| Formula | System | experiment | Theory | Mean atomic volume [Å³/atom] |
|---|---|---|---|---|
| L12 NbZn3 | - | volume 15.22 Å³/atom (diffraction) | MACE-MPA-0 (machine-learned potential) | 15.3 |
| cubic Laves phase ZrW2 | [111] axis strained uniaxially by +2.4% | unstrained ZrW2 (Fd-3m): volume 18.51 Å³/atom (diffraction) | DFT-LDA | 17.9 |